Within r2SCAN, Th2Ge [I4/mcm] is found to have a net spin moment of 0.00 μ_B/atom.
Within PBEsol, La3YSb2 [P-4m2] is found to have a formation energy from the elements of -0.87 eV/atom.
O4ThTi [I41/a] was studied in r2SCAN, of the electrons alone, at long wavelengths, where its refractive index (RI) equals 2.191 and its Δn equals 0.076.
Within PBEsol, BeLiSi [P4/nmm] is found to have a net spin moment of 0.00 μ_B/atom.
Experiment gives CdAs2 (I4122) a density of 5.88 g/cm³ (tetragonal). CdAs2 [I4122] was studied in r2SCAN+rVV10, where its density equals 5.83 g/cm^3, its decomposition energy ΔE_d (compound minus competing phases) equals -25 meV per atom and its cohesive energy equals 2.62 eV/atom.
Within r2SCAN+rVV10, As2BaPd [Pmma] is found to have a density of 6.06 g/cm^3, a decomposition energy ΔE_d (compound minus competing phases) of 72 meV per atom, a cohesive energy of 4.07 eV/atom and a DOS at the Fermi level of 0.02 per eV per atom.
CaMg4Pb2Ge [P4/mmm] was studied in r2SCAN, where its density equals 5.05 g/cm^3, its decomposition energy ΔE_d (compound minus competing phases) equals 87 meV per atom, its cohesive energy equals 2.60 eV/atom and its DOS at the Fermi level equals 0.34 per eV per atom.
In the lab, KTaTe3 (P21/c) shows a volume of 33.06 Å³/atom (293 K, diffraction). Within r2SCAN+rVV10, KTaTe3 [P63/mmc] is found to have a mean atomic volume of 33.2 Å^3/atom.
AlB2Ir5Zn2 [P4/mbm] was studied in a learned potential, at 300 K with vibrations, on a structure that the potential relaxed and DFT didn't, where its V(300 K) from an ML potential including phonons equals 12.59 Å^3/atom.
Within r2SCAN, Heusler Cu2InTi is found to have a formation energy from the elements of -0.16 eV/atom.
I2Pb2Se [P-3m1] was studied in r2SCAN+rVV10, where its formation energy from the elements equals -0.70 eV/atom.
Within r2SCAN, of the electrons alone, at long wavelengths, BiBrSe [Pnma] is found to have a Δn of 0.522 and a refractive index (RI) of 2.823.
C3KSbSn [P-3m1] was studied in r2SCAN+rVV10, where its mean atomic volume equals 20.6 Å^3/atom.
Within r2SCAN, Li2PdPt [P-3m1] is found to have a r2SCAN resistivity of a square wire of width 8 nm at room temperature of 8.2 μΩ cm.
Na2O3Pt [C2/m] was studied in HSE06, where its calculated band-gap energy equals 3.17 eV.
Within r2SCAN+rVV10, Na4Sb3Sn [Amm2] is found to have a calculated band-gap energy of 0.00 eV.
Within PBE, CsCu6P2 [P4/mmm] is found to have a mean atomic volume of 18.5 Å^3/atom.
Within r2SCAN, GaPt3 [I4/mcm] is found to have a hyperbolic bandwidth of 0.00 eV, a CIE 1976 a,b chroma of 1, a CIELAB lightness of 82, an a* (+ red, − green) of -1, a b* of -1 and a minimum plasma energy over polarizations of 3.75 eV.
Within the Bethe-Salpeter equation (on r2SCAN's bands), Cl4NaZr [P-1] is found to have a BSE-calculated electron–hole binding energy of the lowest-lying spin-singlet exciton of 1.708 eV and an exciton singlet–triplet splitting of 480.7 meV.
Within r2SCAN, from the optical spectrum, AcSbTe [I4/mmm] is found to have a Drude plasma frequency of 4.37 eV.
Within r2SCAN, of the electrons alone, at long wavelengths, F6SnTl2 [P-3m1] is found to have a refractive index (RI) of 1.699 and a Δn of 0.036.
Within r2SCAN+rVV10, averaged at 300 K, CaMn2Sb2 [P-3m1] is found to have an average hole effective mass of 0.41 m0.
Measurements on KNO3 (Pnma) find a cohesive energy of 1804.1 kJ/mol (enthalpy of atomisation at 298.15 K). Measurements on KNO3 (niter, orthorhombic, Pnma) find a density of 2.1 g/cm³. Within r2SCAN, KNO3 [C2/c] is found to have a density of 2.15 g/cm^3, a decomposition energy ΔE_d (compound minus competing phases) of 17 meV per atom and a cohesive energy of 3.87 eV/atom.
Within r2SCAN+rVV10, Cs3I5Zn [I4/mcm] is found to have a mean atomic volume of 45.5 Å^3/atom.